Simulation summary

[DFT-PBEsol] Al6NAs5 (R3): bulk modulus B_0 = 82 GPa
[DFT-HSE06] Cd3Zn5S6Te2 (P3m1), +1.6% biaxial strain in the (0001) plane: theoretical bandgap energy = 1.23 eV
[r²SCAN-L] Ga2CdSiAs4 (I-42m): cell volume per atom = 23.6 A^3/atom
[r²SCAN+D3(BJ)] C5H7N11O6 (P-1) (remark: doubtful: two programs disagree under rVV10): a = 6.877 Å; vs experimental value: a = 6.843, b = 7.191, c = 12.012 Å (single crystal, 150 K, single-crystal X-ray diffraction, on the paper's own axes)
[SOGGA11] TlSeO2F (P21/m), using the KSeO2F cell parameters: theoretical bandgap energy = 2.46 eV
[r²SCAN-L] MnMgRb2F6 (Fm-3m), spin-unpolarized (remark: doubtful: it includes the strain energy of another functional's geometry): energy difference ΔE with respect to the ferromagnetically initialised state = 2861 meV per Mn atom
[DFT-HSE06] MoFeS4Cl (P4/nmm) (remark: doubtful: it includes the strain energy of another functional's geometry): formation enthalpy = -0.31 eV atom⁻¹
[SevenNet-l3i5 (machine-learned potential)] Ge2Te3 (P1): formation enthalpy = 0.02 eV atom⁻¹
[rev-vdW-DF2] Sn2ZrHf2Te10 (P-3m1): density of states N(E) averaged over approximately E_F ± 0.4 eV = 0.424 states/eV per atom
[DFT-r2SCAN] AgP3O8 (C2/m): strong-absorption onset (α = 10 μm⁻¹) = 6.720 eV, R(589 nm) = 6.736 %, index of refraction at 589 nm = 1.701, optical extinction coefficient at a wavelength of 589 nm = 0.000, index of refraction at 193 nm = 1.962, optical extinction coefficient at a wavelength of 193 nm = 0.076
[DFT (LDA)] MgHgS2 (P3m1): bulk modulus B_0 = 64 GPa
[DFT-r2SCAN] Ga4Al3InAs6Bi2 (Cm): formation enthalpy = -0.32 eV atom⁻¹
[rVV10] C5H8Cl8Ta2O5 (P21/c): VRH shear modulus G = 5.54 GPa, Hill-averaged Young's modulus = 14.53 GPa, Voigt-Reuss-Hill Poisson ratio ν_VRH = 0.311
[HSE12] zircon-type YbAsO4 (remark: 4f levels left out): theoretical direct band gap = 6.552 eV
[DFT-HSE06] L12 GaFe3, uniaxial strain ε = +2% along [110]: density of states N(E) averaged over approximately E_F ± 0.2 eV = 0.390 states/eV per atom, spin polarization near E_F = -33.59 %, largest single-site spin moment (m_max) = 2.926 Bohr magnetons; vs experimental value: unstrained GaFe3 (Fm-3m): ordered moment = 1.5 μB (for Fe, 298 K, site A)
[DFT (LDA)] fct PtFe, +1.5% shear deformation between [110] and [001]: density of states N(E) averaged over approximately E_F ± 0.2 eV = 0.766 states/eV per atom, average electron speed at the Fermi level = 4.354 10⁵ m/s, spin polarization near E_F = -13.77 %, largest single-site spin moment (m_max) = 2.694 Bohr magnetons, E_strain = 1.331 meV per atom, shear component of the stress tensor = 2.153 GPa; vs experimental value: PtFe (P4/mmm): ordered moment = 2.8 μB (for Fe, by neutron diffraction, on a bulk sample)
[r²SCAN+D3(BJ)] CH6N4O4 (P21/c), at 6 GPa: theoretical direct band gap = 2.153 eV
[r²SCAN+rVV10] PbHf5Se8 (C2/m): cell volume per atom = 23.1 A^3/atom
[DFT-PBEsol] Mo2PbCaO8 (I-4): formation enthalpy = -2.25 eV atom⁻¹
[DFT-HSE06] Zn4AlGaO7 (P63/mmc), +1.5% biaxial strain in the (0001) plane: theoretical direct band gap = 3.043 eV
[DFT (LDA)] GaNi2BiO6 (R3): total magnetic moment per atom = 0.17 μB per atom
[SevenNet-l3i5 (machine-learned potential)] CuAg2CaF8 (I-4): cell volume per atom = 13.5 A^3/atom
[DFT-PBEsol] Rh2CrCa (P4/mmm): total magnetic moment per atom = 0.50 μB per atom
[DFT-r2SCAN] As4GeS8 (F-43m), 1.5 GPa: cell volume per atom = 21.9 A^3/atom